Simulation summary

crystal & space group & system & expt. & theory & remark & result \\
\hline
Sr3Cu2Sc2O5S2 & I4/mmm & - & - & HSEsol & - & E_f -2.6 eV/atom \\
zinc-blende beryllium sulfide & - & - & - & r²SCAN & - & calculated min. direct gap 6.23 eV \\
iron(II) bromide & P3̄m1 & - & formation enthalpy -249.8 kJ/mol (298 K) & PBE0 & - & E_f -1.0 eV/atom \\
Pd & Fm-3m & - & volume 14.71 Å³/atom (diffraction) & OFR2 & - & atomic volume 15 Å³ per atom \\
orthorhombic germanium monosulfide & Pnma & - & formation enthalpy -69 kJ/mol (298 K) & PBE+D3 & D3 may have made this false & E_f -0.4 eV/atom \\
wurtzite magnesium telluride & - & - & band gap 3.49 eV (β, wurtzite, direct) & r2SCAN, corrected for spin-orbit coupling & - & calculated energy gap 2.9 eV \\
Ir₃La & R3̄m & - & - & vdW-DF-cx & - & net magnetic moment μ 0.0 Bohr magnetons per atom \\
phosphoric acid & P2₁/c & - & - & r²SCAN & - & unit-cell edge length b 4.781 Å; length of lattice vector c 11.662 Å; β angle 95.84 deg \\
B2 ruthenium aluminide & Pm3̄m & - & bulk modulus 208 GPa & revPBE+D3 & - & bulk elastic modulus 228 GPa \\
SnBaS₂ & P2₁/c & after r2SCAN+rVV10 structural relaxation & band gap 2.4 eV (monoclinic) & HSE & - & calculated energy gap 2.4 eV \\
lithium barium fluoride & Pm3̄m & - & - & HSE06+D3 & - & E_f -3.8 eV/atom \\
La3CuGeSe7 & P63 & on the r2SCAN+rVV10 structure & band gap 2.0 eV (hexagonal, approximate value) & an optimally tuned hybrid with spin-orbit coupling & - & calculated min. direct gap 2.42 eV \\
LaVO4 & P21/c & - & - & revPBE+D3 & the highest polar mode's & long-wavelength transverse optical (TO) phonon frequency 861 1/cm \\
gallium nitride & - & - & formation enthalpy -130 kJ/mol (a quantity whose measured values have been debated) & LAK & - & E_f -0.6 eV/atom \\
AgTlTe₂ & I4̄m2 & - & formation enthalpy -71.51 kJ/mol (298 K, EMF) & HSEsol & - & E_f 0.0 eV/atom \\
B2 GaNi & - & - & volume 12.09 Å³/atom (diffraction) & OFR2 & - & atomic volume 12 Å³ per atom \\
CdBi₂S₄ & C2/m & after r2SCAN+rVV10 structural relaxation & - & r2SCAN+rVV10 with independent particles and HSE06's gap, where absorption reaches 1 per μm & by direct transitions alone, 0.33 eV above the indirect gap & calculated optical (excitonic) gap 2.31 eV \\
Bi2Ga4O9 & Pbam & - & - & HSEsol & - & E_f -1.8 eV/atom \\
alpha-sodium tetraborate & - & - & formation enthalpy -777.7 kcal/mol, or -2.594 eV/atom (298 K, crystalline) & MS2 & - & E_f -2.4 eV/atom \\
3C-silicon carbide & F4̄3m & - & shear modulus 186 GPa (β), Young's modulus 440 GPa (polycrystal, CVD, over 99.99% dense), Poisson's ratio 0.16 (β, cubic, polycrystal, chemical vapor deposited), C11 390 GPa (cubic), C12 136 GPa (3C) & PBE+D3 & - & isotropic shear modulus 191 GPa; isotropic modulus of elasticity E 444 GPa; polycrystalline Poisson's ratio ν 0.166; elastic tensor component C11 393 GPa; elastic tensor component C12 136 GPa; elastic tensor component C13 136 GPa \\
Ti2AlN & P63/mmc & - & - & rev-vdW-DF2 & - & elastic tensor component C33 291 GPa; elastic tensor component C44 130 GPa; elastic tensor component C66 124 GPa \\
InSb₂S₄Cl & C2/m & after r2SCAN+rVV10 structural relaxation & band gap 1.8 eV (UV-vis diffuse reflectance) & G₀W₀@r2SCAN, plus r2SCAN's shift by spin-orbit coupling & - & calculated min. direct gap 2.35 eV \\
L21 InHfPd₂ & - & - & a = 6.534 Å (polycrystal, powder X-ray diffraction) & LAK & - & a-axis lattice constant 6.657 Å \\
full-Heusler SnTiCo₂ & - & - & ordered moment 1.03 μB (for Co, Moment per Co) & BEEF-vdW & - & spin magnetic moment μ_S on the cobalt atom 1.11 μB; spin magnetic moment μ_S on the titanium atom 0.09 μB \\